First-principles data

- triclinic C$_6$H$_{12}$O$_{12}$·2H$_2$O (P$\bar{1}$, #2): r2SCAN+SOC E$_g$ (r2SCAN+SOC) 5.63 eV
- trigonal Co1 In1 O6 Te1 (P312, #149): r2SCAN+SOC E$_g$ (r2SCAN+SOC) 1.66 eV
- orthorhombic Ga1 In1 P2 S8 (P222, #16): r2SCAN+SOC E$_g$ (r2SCAN+SOC) 2.86 eV
- CsKZrCl6 (P-31c): r2SCAN+SOC E$_g$ (r2SCAN+SOC) 4.23 eV
- monoclinic Cs1 In1 S2 (C2/c, #15): r2SCAN+SOC E$_g$ (r2SCAN+SOC) 2.79 eV
- orthorhombic Ge1 O2 (C222$_1$, #20): r2SCAN+SOC E$_g$ (r2SCAN+SOC) 4.26 eV [experiment: Ge1 O2 (rutile, P42/mnm): band gap 4.68 eV (10 K, optical absorption)]
- triclinic C$_{18}$H$_{12}$F$_4$ (P$\bar{1}$, #2): r2SCAN+SOC E$_g$ (r2SCAN+SOC) 1.64 eV
- RbKIn2Br4 (P2/m): r2SCAN+SOC E$_g$ (r2SCAN+SOC) 2.81 eV
- Bi2HgO4 (C2/m): r2SCAN+SOC E$_g$ (r2SCAN+SOC) 2.15 eV
- orthorhombic Cs1 F4 Sc1 (Pmmn, #59): r2SCAN+SOC E$_g$ (r2SCAN+SOC) 6.78 eV
- triclinic B9 Cs2 Hg1 Se9 (P$\bar{1}$, #2): r2SCAN+SOC E$_g$ (r2SCAN+SOC) 2.29 eV
- monoclinic C$_{17}$H$_{15}$BrO (C2, #5): r2SCAN+SOC E$_g$ (r2SCAN+SOC) 3.85 eV